* TiO2 (P42/nmc), on the lattice of HfO2: vdW-DF-cx calculated smallest direct gap 2.106 eV [experiment: unstrained TiO2 (anatase, I41/amd): smallest direct gap 3.5 eV]
* Ga3PAs2 (No. 156), +0.75% biaxial strain in the (0001) plane: GW (G₀W₀@PBEsol) (remark: doubtful: the k-mesh, or the interpolation on it, may be too coarse) calculated smallest direct gap 1.095 eV
* Ge4SSe3 (No. 6), -2.25% uniaxial strain along [010], other dimensions held: rev-vdW-DF2 calculated smallest direct gap 0.761 eV
* SrO (P63/mmc), started as wurtzite: PBE+D3 calculated smallest direct gap 2.636 eV [experiment: SrO (Fm-3m): smallest direct gap 5.79 eV (at X, at an unstated temperature, by optical measurements, on a single crystal)]
* In2S3 (No. 166), +1.5% biaxial strain in the (0001) plane: HSE06@PBE calculated smallest direct gap 1.762 eV [experiment: unstrained In2S3 (β, I41/amd): smallest direct gap 2.03 eV (300 K, optical)]
* ZnSiO3 (No. 8): GW (G₀W₀@PBE) calculated smallest direct gap 3.124 eV
* NaAgNb2O6 (No. 146), at 2 GPa: PBEsol calculated smallest direct gap 1.938 eV
* AlGa3P4 (No. 215), -2.4% biaxial strain in the (001) plane: PBE calculated smallest direct gap 1.537 eV
* InAlN2 (No. 156), +1% uniaxial strain along [0001]: GW (G₀W₀@PBE) calculated smallest direct gap 1.785 eV [experiment: Al0.5In0.5N (alloy, wurtzite, P63mc): optical gap 2.56 eV (film, sputtered on sapphire, degenerate n-type 10^20-10^21 cm-3, Burstein-Moss shifted)]
* hexagonal WSi2, +1% biaxial strain in the (11-20) plane: PBEsol (remark: doubtful: the gap is so narrow that the bands may be crossed or inverted) calculated smallest direct gap 0.648 eV
* ZrS3 (No. 11), +2% biaxial strain in the (001) plane: HSE06@PBE calculated smallest direct gap 2.269 eV [experiment: unstrained ZrS3 (ZrSe3 type, P21/m): smallest direct gap 2.57 eV (single crystal, E perpendicular to b, optical absorption)]
* CdZnSeTe (No. 156), -4.5% uniaxial strain along [1-100], other dimensions held: PBE calculated smallest direct gap 0.607 eV
* Ag2PbO2 (No. 15): rSCAN calculated smallest direct gap 1.937 eV
* cubic perovskite CsHgF3 (Pm-3m), +1% biaxial strain in the (001) plane: PBE calculated smallest direct gap 2.301 eV
* CuAu-I AlInAs2, +1.6% uniaxial strain along [110]: HSE06 calculated smallest direct gap 1.322 eV
* SnGeSSe (Pm), +0.75% shear strain between [010] and [100]: GW (G₀W₀@PBEsol) calculated smallest direct gap 1.257 eV
* Cd3ZnTe4 (No. 8): GLLB-SC calculated smallest direct gap 1.301 eV
* Sr2TiSnO6 (No. 87): r2SCANh calculated smallest direct gap 4.217 eV
* Ba2CdHgTe4 (Pmn21): HSE06@PBE calculated smallest direct gap 1.625 eV
* SnHfO4 (No. 30): PW91 calculated smallest direct gap 3.105 eV
* CdMg2O3 (No. 8): HSE06@PBE calculated smallest direct gap 2.751 eV
* CdSnN2 (P-4m2), on the lattice of ZnSnN2: HSEsol calculated smallest direct gap 0.634 eV
* Cd2SSe (No. 8): PBE calculated smallest direct gap 0.750 eV
* Pb2ZrSnO6 (No. 123), on the lattice of Pb2TiSnO6: PBEsol calculated smallest direct gap 2.441 eV